First-principles data

Crystal, Symmetry, Case, Method, Remark, Result, measured
MgZnHgTe3, C2221, -, LDA, doubtful: it includes the strain energy of another functional's geometry, formation energy from the elements -0.44 eV per atom, -
Pd3Ir, "Pm-3m, cubic", -, PBE, doubtful, average band velocity magnitude at EF 3.088 10⁵ m/s, -
NiAl2O4, Fd-3m, -, rigid-ion Morse (force field), -, cell volume per atom 9.4 Å³ per atom, -
NbGa2, "P6/mmm, hexagonal", -, LDA, -, formation energy from the elements -0.16 eV per atom, -
Sr2MnTl2O6, "I4/mmm, tetragonal", -, PBE+U, -, net magnetization 0.00 μB per atom, -
Ba2PbSnO6, "P4/mmm, tetragonal", -, PBE, without LO-TO splitting, highest phonon wavenumber at q = 0 (without LO–TO splitting) 620 cm⁻¹, -
W2CrS6O3, "Cmmm, orthorhombic", -, PET-OMat-S (machine-learned potential), doubtful: it relaxed to a cell whose proportions differ from the given one's by over 8%, cell volume per atom 25.1 Å³ per atom, -
Ge2SiN4, Cc, -, PET-OMAD-S (machine-learned potential), -, cell volume per atom 10.7 Å³ per atom, -
InBiGaAlSb4, Aem2, -, r2SCAN, -, length of lattice vector a 9.081 angstrom; b lattice parameter 9.081 angstrom; c lattice constant 13.26 angstrom; crystallographic density Dx 5.513 g/cm3; average nearest-neighbor distance ⟨dNN⟩ 2.755 angstrom; minimum distance from Ga to its nearest neighbors 2.695 angstrom, -
ordered Y5Ge1.5Si1.5, "P-62m, hexagonal", "-2.25% [0001] uniaxial strain, lateral dimensions fixed", PBE, -, calculated VBM–CBM gap 0.00 eV, -
Mn2OTe, "P3m1, trigonal", -, MACE-MPA-0 (machine-learned potential), doubtful: it relaxed to a cell whose proportions differ from the given one's by over 8%, cell volume per atom 21.5 Å³ per atom, -
ilmenite-type MnNiO3, "R-3, rhombohedral", -, r²SCAN+rVV10, -, modulus of rigidity (Hill average) 114.3 GPa; VRH-averaged elastic modulus E 292.6 GPa; C11 393.9 GPa; C12 151.0 GPa; C13 146.0 GPa; C33 324.7 GPa, -
ordered Mg0.25Zn0.75O, "P3m1, trigonal", -2.4% biaxial strain parallel to (0001), SevenNet-0 (machine-learned potential), -, cell volume per atom 12.0 Å³ per atom, -
CoPdSi4, "R-3m, rhombohedral", -3% strain applied along the [0001] axis, PBEsol, "doubtful: the average over energy may be far from the value at the Fermi level itself, and can even change the other way", density of states N(E) averaged over approximately EF ± 0.4 eV 0.219 states/eV per atom, -
Au3Cu2Ag3, "P-4m2, tetragonal", -3% biaxial strain parallel to (001), MACE-MPA-0 (machine-learned potential), -, cell volume per atom 16.3 Å³ per atom, -
Pd3Cu3Sn2, "R-3m, rhombohedral", in the Co3Cu3Sn2 lattice, PBE, -, density of states N(E) averaged over approximately EF ± 0.2 eV 0.269 states/eV per atom, -
RhCuAl4, "I422, tetragonal", "+2% [001] uniaxial strain, lateral dimensions fixed", BLYP, "doubtful: the k-mesh, or the interpolation on it, may be too coarse", density of states N(E) averaged over approximately EF ± 0.2 eV 0.400 states/eV per atom, -
tetradymite-type Sb2SeTe2, -, +3% strain applied along the [11-20] axis, PBE+D3(BJ), -, lowest optical phonon frequency at Γ (imaginary shown as negative) 48.69 cm⁻¹, -
ZnIn2Se4 (zinc indium selenide), "I-4, tetragonal", +2.25% biaxial strain parallel to (001), r2SCAN, -, static εr 10.2, -
tetragonal germanium dioxide, -, -, PBE, -, cell volume per atom 10.0 Å³ per atom, volume = 9.22 Å³/atom (diffraction)
Au5Sb, R32, -, vdW-DF2, -, lowest optical phonon frequency at Γ (imaginary shown as negative) 38.53 cm⁻¹, -
Cs2Pt3S2Se2, "Fmm2, orthorhombic", "+3% [100] uniaxial strain, lateral dimensions fixed", PBEsol, -, average nearest-neighbor distance ⟨dNN⟩ 2.678 angstrom; minimum distance from Pt to its nearest neighbors 2.349 angstrom; longest center-to-vertex distance in the Pt coordination polyhedron 2.468 angstrom, -
PbMnPAs, "P3m1, trigonal", -, LDA, -, cell volume per atom 19.6 Å³ per atom, -
TaNbCN, P4/mmm, +2.4% biaxial strain in the (100) plane, revPBE, -, density of states N(E) averaged over approximately EF ± 0.2 eV 0.404 states/eV per atom; average band velocity magnitude at EF 8.281 10⁵ m/s, -
In2GaAlN4, "Cm, monoclinic", +2% strain applied along the [100] axis, PBE, -, cell volume per atom 13.6 Å³ per atom, -
ordered Ga0.5Al0.5Sb, "P-4m2, tetragonal", -, HSEsol+SOC, -, calculated direct band gap 0.742 eV, -
ordered Sn0.25Si0.75O2, "C2, monoclinic", -, PBE, -, static εr 4.7, -
ZrTi2Nb2N5, "R3m, rhombohedral", "-3.6% [0001] uniaxial strain, lateral dimensions fixed", r2SCAN, -, energy difference ΔE with respect to the unstrained lattice 20.12 meV per atom; tension-positive uniaxial stress -17.02 GPa, -
Li2Cu2SeTe, P4mm, -, r2SCAN, -, average electron effective mass 0.26 m0, -
Ag2NiV3O10, "Pm, monoclinic", -, r2SCAN, -, "calculated band gap on the k-point mesh, which may exceed the true gap (0 if below 0.1 eV) 0.00 eV", -
YTaS4, "P-4m2, tetragonal", -, PBEsol, -, crystallographic density Dx 5.413 g/cm3; average nearest-neighbor distance ⟨dNN⟩ 2.544 angstrom; length of lattice vector a 4.329 angstrom; c lattice constant 6.517 angstrom; average distance from the S site to the atoms in its nearest-neighbour shell 2.830 angstrom, -
GeSiO3, "R-3, rhombohedral", -, HSE06, -, calculated direct band gap 4.872 eV, -